First-principles data

formula; space group; system; theory; volume [Å3/atom]; experiment
ordered Hf0.5Zr0.5C; #166; -; PW91; 12.9; -
Al2O4Zn spinel; -; -2.4% biaxial strain in the (001) plane; DFT-PBE; 9.5; unstrained Al2O4Zn (Fd-3m): volume 9.46 Å³/atom (diffraction)
HfN; #187; -; DFT-PBEsol; 11.8; HfN (Fm-3m): volume 11.53 Å³/atom (diffraction)
ordered Ge0.75Si0.25; #166; -; DFT-PBE; 22.9; -
CHfNV; #160; -1% uniaxial strain along [1-100]; PET-OMat-S (machine-learned potential); 10.5; -
CdHgZn2S4; Cm; -; PET-OMat-S+D3(BJ) (machine-learned potential); 22.4; -
CHfTi; #160; +0.5% biaxial strain in the (0001) plane; DFT-PBE; 14.9; -
CdGeP2; R3m; +3% biaxial strain in the (0001) plane; PET-OMat-S (machine-learned potential); 24.9; unstrained CdGeP2 (I-42d): volume 22.15 Å³/atom (diffraction)
O9Pb3SnZr2; #65; -; MACE-MPA-0 (machine-learned potential); 14.6; -
C3Si; #115; +2% biaxial strain in the (001) plane; PET-OMAD-S (machine-learned potential); 8.2; -
ordered Mg0.25Zn0.75O; #156; -1% biaxial strain in the (0001) plane; DFT-PBE; 12.2; -
FePtPd2; Fm-3m; at 4 GPa; PET-OMat-S (machine-learned potential); 14.7; -